BaAlBO3F2 (P-62c): theory against experiment

### Lattice constant a
| source | value | notes |
|---|---|---|
| r²SCAN | 4.888 Å | calculated |
| HSE | 4.889 Å | calculated |
| GGA-PBEsol | 4.873 Å | calculated |
| expt. | 4.888 Å | single crystal, 296 K, single-crystal X-ray diffraction |

### Lattice constant c
| source | value | notes |
|---|---|---|
| r²SCAN | 9.346 Å | calculated |
| GGA-PBEsol | 9.299 Å | calculated |
| HSE | 9.481 Å | calculated |
| expt. | 9.403 Å | single crystal, 296 K, single-crystal X-ray diffraction |

### Band gap
| source | value | notes |
|---|---|---|
| DD-r²SCANH with spin-orbit coupling | 10.82 eV | calculated |
| r²SCAN+D4 | 7.22 eV | calculated |
| PBE0@PBE | 9.07 eV | calculated |
| HSE06@PBE | 8.29 eV | calculated |
| revPBE | 5.93 eV | calculated |
| r²SCAN+rVV10 | 7.28 eV | calculated |
| GW (G0W0 from r²SCAN) | 9.93 eV | calculated |
| optB88-vdW | 6.50 eV | calculated |
| TPSS | 6.77 eV | calculated |
| r²SCAN | 7.21 eV | calculated |
| PBE+D3(BJ) | 6.24 eV | calculated |
| an optimally tuned hybrid with spin-orbit coupling | 10.32 eV | calculated |
| HSE | 8.30 eV | calculated |
| GGA-PBEsol | 6.29 eV | calculated |
| expt. | 7.52 eV | optical gap, UV absorption edge |